First-principles data

Task: estimate the DD-r²SCANH result for yttrium orthovanadate (YVO4) (No. 141) (at 1.5 GPa).
Answer: calculated smallest direct gap 5.342 eV
As measured, YVO4 (zircon, I41/amd) at ambient pressure has a band gap of 3.8 eV (single crystal, optical absorption and reflectance).

Q: What does hybrid DFT (HSE06) give for lead sesquioxide (Pb2O3) (No. 14) (at 16 GPa)?
A: The calculated smallest direct gap is 2.088 eV.

Task: estimate the HISS result for 3R-copper indium oxide.
Answer: calculated smallest direct gap 3.693 eV

Q: What does EV93 give for F2 H1 Na3 (No. 71)?
A: The calculated smallest direct gap is 6.255 eV.

Task: estimate the LDA+SOC result for Se1 Sn1 Te1 Zn1 (No. 186).
Answer: calculated smallest direct gap 0.353 eV

Q: What does DFT (r2SCAN) give for α-V2O5 (Pmmn) (+3% uniaxial strain along [010])?
A: The calculated smallest direct gap is 2.498 eV.
Measurements on unstrained V2O5 (Pmmn) find a smallest direct gap of 2.3 eV (powder, diffuse reflectance).

Task: estimate the HSE12 result for Cd3 Mg1 O4 (No. 215) (uniaxial strain ∥ [110]: +1.5%, transverse dimensions constant).
Answer: calculated smallest direct gap 2.230 eV, energy relative to the unstrained cell 1.701 meV/atom and uniaxial stress, positive in tension 2.422 GPa

Q: What does DFT (LDA) give for F6 Ga1 Tl1 (No. 148)?
A: The calculated smallest direct gap is 2.920 eV.

Q: What does PBEsol0 give for Be4 Cd1 Se8 Zn3 (No. 156)?
A: The calculated smallest direct gap is 3.127 eV.

Task: estimate the hybrid DFT (HSE06) result for famatinite-type Cu3AsSe4 (remark: doubtful).
Answer: calculated smallest direct gap 0.402 eV
Experiment gives it a band gap of 0.88 eV (298 K).

Task: estimate the hybrid DFT (HSE06) result for HfHgSe2 (R-3m).
Answer: calculated smallest direct gap 1.023 eV

Task: estimate the hybrid DFT (HSE06) result for GeSn2Se6 (C2/m).
Answer: calculated smallest direct gap 0.933 eV

Task: estimate the hybrid DFT (HSE06) result for Ba2 O6 Sn1 Zr1 (No. 225) (at 3 GPa).
Answer: calculated smallest direct gap 6.149 eV
In experiments on BaZr0.5Sn0.5O3 (alloy, Pm-3m) at ambient pressure, the band gap is 4.2 eV (UV-vis diffuse reflectance at room temperature).

Task: estimate the GW (G0W0@r²SCAN) result for cristobalite-type boron arsenate (-1.2% equibiaxial strain in (110)).
Answer: calculated smallest direct gap 8.445 eV

Task: estimate the hybrid DFT (HSE06) result for Al1 As1 In1 P1 (No. 25) (+3% (001) biaxial strain, out-of-plane dimension fixed).
Answer: calculated smallest direct gap 1.532 eV

Q: What does r²SCAN+rVV10 give for calcium ferrite-type strontium indate (uniaxial strain ∥ [001]: +2.4%, transverse dimensions constant)?
A: The calculated smallest direct gap is 2.534 eV.
As measured, SrIn2O4 (Pnma) has an optical gap of 3.8 eV (from a Tauc plot, at an unstated temperature, by diffuse reflectance, on a powder).

Q: What does PBE0-1/3+SOC give for YBi2O4Br (P4/mmm)?
A: The calculated smallest direct gap is 3.909 eV.

Q: What does HSE06@PBE give for rock-salt barium telluride?
A: The calculated smallest direct gap is 2.581 eV.

Task: estimate the hybrid DFT (HSE06) result for Pb1 S3 Sn1 Tl2 (No. 8).
Answer: calculated smallest direct gap 1.266 eV

Task: estimate the QSGW result for Ba1 Mg2 O3 (No. 71) (at 4 GPa).
Answer: calculated smallest direct gap 6.732 eV

Task: estimate the hybrid DFT (HSE06) result for Ca1 Na2 S1 Sn1 Te3 (No. 8) (+3% equibiaxial strain in (100)).
Answer: calculated smallest direct gap 1.806 eV

Q: What does hybrid DFT (HSE06) give for PTO (PbTiO3) (No. 11) (+1.5% equibiaxial strain in (100))?
A: The calculated smallest direct gap is 4.220 eV, the energy relative to the unstrained cell is 1.955 meV/atom and the mean in-plane stress, positive in tension is 1.375 GPa.

Q: What does revPBE0 give for SrPdH6 (R-3m) (-1.5% uniaxial strain along [0001])?
A: The calculated smallest direct gap is 4.212 eV.

Q: What does DFT-PBEsol give for Ga2 In3 P2 Sb3 (No. 5) (-0.8% equibiaxial strain in (010)) (remark: doubtful: the gap is so narrow that the bands may be crossed or inverted)?
A: The calculated smallest direct gap is 0.127 eV.

Q: What does HSE06+D3(BJ) give for rhombohedral antimony(III) telluride (No. 166)?
A: The calculated smallest direct gap is 0.192 eV.

Q: What does hybrid DFT (HSE06) give for Mo1 Te8 W3 (No. 187)?
A: The calculated smallest direct gap is 1.435 eV.

Q: What does DFT (LDA) give for Al2 B1 Ga1 P4 (No. 156)?
A: The calculated smallest direct gap is 0.781 eV.

Q: What does hybrid DFT (HSE06) give for Mg3Se2Te (Imm2)?
A: The calculated smallest direct gap is 2.982 eV and the hole mass (harmonic mean over directions) is 0.701 m_e.

Task: estimate the DFT (LDA) result for potassium plumbate (K2PbO3) (No. 36).
Answer: calculated smallest direct gap 1.318 eV

Task: estimate the DFT (r2SCAN) result for Ag2 Cd1 Cl6 Ge1 (No. 146) (constrained to the Ag2PbGeCl6 lattice).
Answer: calculated smallest direct gap 2.888 eV

Q: What does DFT-PBEsol give for wolframite-type ScTaO4 (P2/c)?
A: The calculated smallest direct gap is 4.139 eV.

Task: estimate the DFT (LDA) result for Cs1 I1 Li2 Te1 (No. 107).
Answer: calculated smallest direct gap 2.706 eV